Calculated properties

r²SCAN run on SrPbTi2O6 (P4/mmm), -1% uniaxial strain along [001] (remark: doubtful) finished: hole eff. mass (directional harmonic avg.) = 1.637 m0
GGA-PBEsol run on YLa₅O₉ (Cm, #8), -2.4% (010) biaxial strain finished: d_max from O to its first coordination shell = 3.145 Å, relative change in the (010) interplanar spacing = 2.469 %
HSE run on Sc2AlGaO6 (R3), +3.6% biaxial strain in the (0001) plane, other dimensions held finished: theoretical VBM–CBM gap = 5.2 eV
rev-vdW-DF2 run on AuCu4Al5 (Cm) (remark: doubtful: it includes the strain energy of another functional's geometry) finished: E_form = -0.2 eV per atom
PBE+D3(BJ) run on ZrMgO₃ (P4mm, #99) (remark: doubtful) finished: hole eff. mass (directional harmonic avg.) = 1.661 m0
CHGNet 0.3.0 (machine-learned potential) run on PtRuBe₂ (P4/mmm, #123), external pressure of 4 GPa finished: wavenumber of the lowest-lying optical phonon at the Brillouin zone centre (negative if imaginary) = 63.64 1/cm
LDA run on beta-Y₂Si₂O₇ (C2/m, #12), +3% (001) biaxial strain finished: electron band mass = 0.55 m0
rev-vdW-DF2 run on BN (P6̄m2, #187), -1% strain applied along the [112̄0] axis finished: lattice constant c = 6.475 Å, crystallographic density Dx = 2.350 g/cm^3, average distance from each atom to its closest neighbor = 1.441 Å, minimum distance from N to its nearest neighbors = 1.441 Å, d_max from N to its first coordination shell = 1.449 Å, avg. transverse strain εT = 0.094 %; vs experiment: unstrained BN (phase not stated): density 2.27 g/cm³ (ceramic); unstrained BN (α, hexagonal, P-6m2): a = 2.504, c = 6.661 Å
GFN1-xTB (tight binding) run on ordered In₀.₅Ga₀.₂₅Al₀.₂₅N (Fmm2, #42) finished: volume per atom = 15 A^3/atom
PET-MAD-S 1.6 (machine-learned potential) run on Ag₂Mg (Immm, #71), under uniaxial strain of -2.25% in the [001] direction, other dimensions fixed finished: wavenumber of the lowest-lying optical phonon at the Brillouin zone centre (negative if imaginary) = 112.3 1/cm
HSE03 run on Ba2TiZrO6 (P4/mmm), at 12 GPa finished: theoretical minimum direct band gap = 3.238 eV
LDA run on ordered MgBr₁.₅I₀.₅ (P6̄m2, #187) finished: lattice parameter a = 4.529 Å, lattice constant c = 10.53 Å, crystallographic density Dx = 3.685 g/cm^3, average distance from each atom to its closest neighbor = 2.589 Å
revPBE run on MoW₂Si₆ (C2/m, #12), +1.5% biaxial (001) strain at constant perpendicular cell length finished: electronic DOS in a window of about ±0.2 eV centered on the Fermi energy = 0.092 states/eV per atom
TPSS run on Ti₂Si₃C₃Sn₂ (R3m, #160) (remark: doubtful: it includes the strain energy of another functional's geometry) finished: E_form = 0.2 eV per atom
GGA-PBE run on InCu (Pm3̄m, #221) finished: volume per atom = 18 A^3/atom
GGA-PBE run on ordered Mg₀.₅Cd₀.₅Cu₂SiSe₄ (Pm, #6), +2% (001) biaxial strain (remark: doubtful) finished: hole eff. mass (directional harmonic avg.) = 0.330 m0
GGA-PBE run on 6H-ZnS, initial structure: P63mc, variant 2 finished: static dielectric constant κ = 9; vs experiment: ZnS (ZnS type): static permittivity 8.3
GFN1-xTB (tight binding) run on wurtzite GaAs, -1.5% (0001) biaxial strain finished: volume per atom = 24 A^3/atom; vs experiment: unstrained GaAs (F-43m): volume 22.59 Å³/atom (diffraction)
LDA run on WSnS₃Se (P3m1, #156) finished: density of states at the Fermi energy = 0.363 states/eV per atom
rigid-ion Morse (force field) run on NiMgO₂ (R3̄m, #166), -1.2% (0001) biaxial strain finished: volume per atom = 9 A^3/atom
SevenNet-0 (machine-learned potential) run on HfGa₂BaO₆ (I4̄2m, #121) finished: wavenumber of the lowest-lying optical phonon at the Brillouin zone centre (negative if imaginary) = -224.6 1/cm
SCAN run on WSSe, sheet (remark: doubtful) finished: E_vac − E_VBM = 6.0 eV
SevenNet-l3i5 (machine-learned potential) run on CoRh2NiAl4 (I4mm) finished: E_form = -0.9 eV per atom
rev-vdW-DF2 run on ordered HgCl₀.₅I₀.₅ (I4mm, #107), +2% strain applied along the [110] axis (remark: without LO-TO splitting) finished: ω_max(Γ) = 233 1/cm
GGA-PBE run on ordered Si₀.₅Ge₀.₅ZrO₄ (Pmm2, #25) finished: theoretical minimum direct band gap = 1.732 eV
PBE+D3 run on ordered Ga₀.₅Al₁.₅O₃ (R3, #146) finished: electron band mass = 0.37 m0
GGA-PBE run on ordered YGa₀.₅Sc₀.₅N₂ (P3m1, #156), external pressure of 3 GPa finished: lattice parameter a = 3.721 Å, lattice constant c = 10.09 Å, crystallographic density Dx = 4.780 g/cm^3, average distance from each atom to its closest neighbor = 2.094 Å
GGA-PBE run on ordered Cd₀.₅Zn₀.₅S₀.₅Se₀.₅ (Pmm2, #25) finished: hole eff. mass (directional harmonic avg.) = 0.244 m0
r²SCAN run on InTaSe₂ (P6̄m2, #187) finished: theoretical VBM–CBM gap = 0.0 eV
GGA-PBEsol run on Ni₃S₄ (Fd3̄m, #227), +3% strain applied along the [111] axis finished: electronic DOS in a window of about ±0.4 eV centered on the Fermi energy = 0.612 states/eV per atom, strain energy Es = 5.218 meV per atom, tension-positive uniaxial stress = 3.708 GPa
GGA-PBE run on alpha-CoSO₄, alternating spin-up and spin-down (001) planes finished: theoretical VBM–CBM gap = 0.7 eV
rSCAN run on Ti₂PbBaS₆ (P4/mmm, #123) finished: electronic DOS in a window of about ±0.2 eV centered on the Fermi energy = 0.211 states/eV per atom